Simulation summary

Compound, Symmetry, Case, measured, Theory, Remark, Volume [Å³/atom]
trigonal Ta2TiSi2C5, P3m1, -, -, r2SCAN, -, 12.4
tetragonal NaAuZn2Sn, I4mm, -, -, PBEsol, -, 20.2
triclinic BiSb3S4Br4, P1, -, -, PET-OMAD-S+D3(BJ) (machine-learned potential), -, 24.4
tetragonal Mg4Al, I4/m, -, -, HSE06, -, 21.4
tetragonal MgAg2SiSe4, I-4, -, -, PET-MAD-S 1.6 (machine-learned potential), -, 25.1
VRh2Ga, P4/mmm, -, -, PBEsol, -, 13.3
rhombohedral Hg2Zn3S5, R3m, -, -, PBE0, -, 22.2
tetragonal Ca2InGaP2, P4mm, at 3 GPa, -, SevenNet-0 (machine-learned potential), -, 23.3
rhombohedral MgSn2Zn4O7, R3m, -, -, PBEsol, -, 13.3
cubic Ta6RuCo, Pm-3, -, -, r2SCAN, -, 16.5
orthorhombic Ba2Cd2Au4ZnAg, C222, -, -, OFR2, -, 23.9
Eu2Cu2SiGe, P-6m2, -, -, SevenNet-0 (machine-learned potential), -, 21.4
cubic TiCu2Al, Fm-3m, (001) in-plane biaxial strain of -0.8%, unstrained TiCu2Al (Fm-3m): volume 13.66 Å³/atom (diffraction), PBEsol, -, 13.2
PtSnO, P3m1, -, -, LDA, -, 15.4
Hf2V3Cr, R-3m, -, -, MACE-MPA-0 (machine-learned potential), doubtful: it relaxed to a cell whose proportions differ from the given one's by over 8%, 15.9
Cd5HgZn2Te8, P3m1, -, -, PBEsol, -, 32.6
triclinic As4Te3SeCl4, P1, -, -, rVV10, -, 27.4
tetragonal TiCoAl, I4mm, -, -, EAM (force field), doubtful: it relaxed to a cell whose proportions differ from the given one's by over 8%, 15.0
MgCu2In2S5, Cm, +3% biaxial strain in the (010) plane, -, r2SCAN, -, 22.3
monoclinic Na2Pb2Se3, C2/m, -, -, BLYP, -, 35.5
rhombohedral Sr2SSe, R3m, -, -, HSE06, -, 29.4
trigonal AlB5N6, P3m1, at 2.5 GPa, -, r2SCAN, -, 6.6
cubic Y6SnGeC2, Fm-3m, -, -, MACE-MPA-0 (machine-learned potential), -, 23.0
LaAlSeS, Pm, -, -, HSE06, -, 23.1
tetragonal Ga2AsSb, P-4m2, -, -, r2SCAN, -, 25.7
monoclinic FeC2N2S2, C2/m, +0.75% [100] uniaxial strain, "unstrained FeC2N2S2 (C2/m): volume 16.92 Å³/atom (10 K, diffraction)", rVV10, not the ground state, 16.6
10H-SiC, P3m1, (10-10) in-plane biaxial strain of +0.5%, unstrained SiC (P3m1): volume 10.34 Å³/atom (diffraction), GFN1-xTB (tight binding), -, 11.4
triclinic CuHg2GaTe2SeS, P1, -, -, PET-OMat-S (machine-learned potential), -, 28.3
orthorhombic PtCu, Pmma, -, -, SevenNet-l3i5 (machine-learned potential), -, 13.8
Hg2ZnSe2Te, I-4m2, -, -, r2SCAN+SOC, -, 28.7
PdNi2ZnCd2, I4mm, -, -, AM05, -, 14.0
HfRh, P21/m, -, HfRh (Pm-3m): volume 16.80 Å³/atom (diffraction), PBEsol, -, 17.2